Cd₂Pb₃SnS₆ (space group P3m1, #156) / DFT-HSE06 / computed smallest direct gap 0.939 eV
Ca₂ScBiO₆ (space group Fm-3m, #225) / HSEsol / computed smallest direct gap 4.312 eV
As3InS6 (space group Cmc21) / HSEsol / computed smallest direct gap 1.732 eV
Sc₂S₂Se (space group Immm, #71), shear strain of +4.5% between the [001] and [100] directions / DD-RSH-CAM / computed smallest direct gap 2.830 eV
C₂H₆N₁₀S₂ (space group P-1, #2), ε_biax = +0.5% in the (001) plane / HSE06+D3 / computed smallest direct gap 3.475 eV / energy relative to the unstrained cell 0.002 meV/atom / mean in-plane stress, positive in tension 0.246 GPa
Ge₆SSe₄Te (space group Cm, #8), under 4.5 GPa pressure / DFT-HSE06 / computed smallest direct gap 0.393 eV
Ti₂I₅Br (space group Amm2, #38) / HSE06+D3 / computed smallest direct gap 1.514 eV
C₁₈H₁₄O₂Se₂ (space group P-1, #2), under 1 GPa pressure / HSE06+D3(BJ) / computed smallest direct gap 1.389 eV
C₄H₆Cl₁₀Si₄ (space group P-1, #2) / r2SCAN+D3(BJ) / computed smallest direct gap 5.774 eV
Ruddlesden–Popper Sr₄Ti₃O₁₀, under 6 GPa pressure / DFT-HSE06 / computed smallest direct gap 3.719 eV
C₁₆H₄F₆P₂Se₂ (space group P-1, #2) / GLLB-SC / computed smallest direct gap 2.398 eV
Ga₄AlB₃As₈ (space group Pmm2, #25) / DFT-HSE06 / computed smallest direct gap 1.032 eV
Ba₂ZnS₃ (space group Pnma, #62), +1.6% biaxial strain in (001), no Poisson relaxation / GW (G0W0 from r2SCAN) / computed smallest direct gap 3.293 eV; vs lab value: unstrained Ba2ZnS3 (Pnma): band gap = 3.18 eV (powder, optical absorption spectrum)
CaSn₂S₃ (space group I4/mmm, #139) / HSEsol / computed smallest direct gap 0.547 eV / hole mass (harmonic mean over directions) 0.099 m_e
BAl₃P₄ (space group Amm2, #38) / DFT-r2SCAN / computed smallest direct gap 1.291 eV
ZnTl3AsSe4 (space group P1), -1% biaxial strain in the (001) plane / DFT-HSE06 / computed smallest direct gap 0.742 eV / energy relative to the unstrained cell 1.062 meV/atom / mean in-plane stress, positive in tension -0.550 GPa
SrGaAlS₄ (space group P4/nbm, #125) / SCAN0 / computed smallest direct gap 5.100 eV
Ag₂GaBiGeO₆ (space group C2, #5) / DD-RSH-CAM / computed smallest direct gap 4.337 eV / median energy of the optical transitions 8.832 eV
Li2MgSi (space group F-43m) / AM05 (remark: doubtful: the gap is so narrow that the bands may be crossed or inverted) / computed smallest direct gap 1.993 eV
SnF₄ (space group C2/c, #15), under 3 GPa pressure / HISS / computed smallest direct gap 6.792 eV
baddeleyite-type TaNO / rVV10 / computed smallest direct gap 2.237 eV; vs lab value: smallest direct gap = 2.67 eV (powder, optical)
Sn₂Ge₂SeTe₃ (space group Pm, #6), uniaxially strained by +1.6% along [010], zero transverse strain / r2SCAN0 / computed smallest direct gap 1.616 eV
monoclinic CaGe₂O₅, +2.4% biaxial strain in (100), no Poisson relaxation / DFT-PBEsol / computed smallest direct gap 2.185 eV
TeAsI (space group P2₁/m, #11) / rev-vdW-DF2 / computed smallest direct gap 0.887 eV
La₇YO₁₂ (space group Pm, #6), under 3 GPa pressure / DFT-PBEsol / computed smallest direct gap 2.571 eV
GaSCl (space group Amm2), -0.75% biaxial strain in the (001) plane / HSE12 / computed smallest direct gap 4.602 eV
NiN₄H₆O₄ (space group C2/m, #12) / DFT (LDA) / computed smallest direct gap 1.687 eV
α-quartz SiO2 (space group P3221), +4.5% shear strain between [0001] and [11-20] / DFT-HSE06 / computed smallest direct gap 7.958 eV / hole mass (harmonic mean over directions) 2.478 m_e / energy relative to the unstrained cell 4.358 meV/atom / shear stress 2.355 GPa; vs lab value: unstrained SiO2 (P42/mnm): optical gap = 8.75 eV (single crystal, 290 K, optical absorption threshold)
AlTeF (space group P-1, #2) / DD-RSH-CAM / computed smallest direct gap 3.428 eV
MgCd₂O₃ (space group P3m1, #156) / DFT-HSE06 / computed smallest direct gap 1.189 eV
wurtzite-kesterite Cu₂ZnSiS₄, -1.5% [100] uniaxial strain / OFR2 / computed smallest direct gap 1.787 eV; vs lab value: unstrained Cu2ZnSiS4 (wurtz-stannite, Pmn21): smallest direct gap = 3.32 eV (300 K)
CdHgSSe (space group Ima2), +3% biaxial strain in the (001) plane, other dimensions held / B3LYP / computed smallest direct gap 0.982 eV